We ran vdW-DF2 on CrPt5 (P4/mmm) (+0.5% biaxial strain in the (001) plane) and found that its density of states within about 0.2 eV of the Fermi energy is 1.524 states/eV per atom, its spin polarisation in the vicinity of the Fermi level is 9.65 %, its maximum local spin moment is 1.024 μB, its total energy per atom referenced to zero strain is 0.748 meV atom⁻¹ and its mean in-plane stress σ_∥ (positive = tensile) is 1.230 GPa. When Fe2CrMn (Fm-3m) is calculated with SOGGA11 (remark: without LO-TO splitting), the highest optical phonon frequency at Γ is 247 cm-1. When trigonal ZrSn3S7Te (P3m1) (+1.6% uniaxial strain along [1-100]) is calculated with rev-vdW-DF2, the V/N is 24 Å³/atom. When tetragonal Ir5Ni3 intermetallic (I-4m2) (-2.4% biaxial strain in the (001) plane) is calculated with CHGNet 0.3.0 (machine-learned potential), the total energy per atom referenced to zero strain is 11.80 meV atom⁻¹ and the mean in-plane stress σ_∥ (positive = tensile) is -6.798 GPa. When tetragonal EuCuSH (P4/nmm) is calculated with PBEsol, the mass density is 7.053 g cm⁻³, the average nearest-neighbor distance is 2.366 Å, the lattice constant a is 3.781 Å, the unit-cell edge length c is 8.187 Å and the average of the 8 shortest interatomic distances from the H site is 2.509 Å. We ran HSE06 on orthorhombic Rb4F3Br (Pmmm) (on the lattice of Cs4F3Br) and found that its calculated minimum direct band gap is 5.328 eV. We ran LDA on elpasolite Cs2NaYBr6 (+1.6% biaxial strain in the (001) plane) and found that its V/N is 34 Å³/atom. Experimentally, unstrained Cs2NaYBr6 (Fm-3m) has a volume of 36.12 Å³/atom (diffraction). When tetragonal NpCuPO (P4/nmm) (+1.6% uniaxial strain along [001]) is calculated with PBEsol, the average transverse strain is -0.480 %. When tetragonal HoBi2O4Cl (P4/mmm) is calculated with PBEsol, the V/N is 16 Å³/atom. As measured, it has a volume of 16.46 Å³/atom (diffraction). We ran EAM (force field) on WAu5Pd2 (Fmmm) (remark: without LO-TO splitting) and found that its highest optical phonon frequency at Γ is 150 cm-1. When monoclinic BaCoSeSO8 (Cm) (spins up-up-down) is calculated with PBEsol, the average nearest-neighbor distance is 1.703 Å. When tetragonal Fe9Co2Pd intermetallic (P4/mmm) is calculated with LDA, the elastic constant C13 is 203.8 GPa, the elastic constant C33 is 289.0 GPa, the elastic constant C44 is 139.0 GPa, the maximum local spin moment is 2.535 μB, the magnetocrystalline anisotropy energy (positive for an easy axis) is 0.020 meV atom⁻¹ and the magneto-crystalline anisotropy energy (MAE) per volume (positive values favour an easy axis) is 0.290 MJ/m³.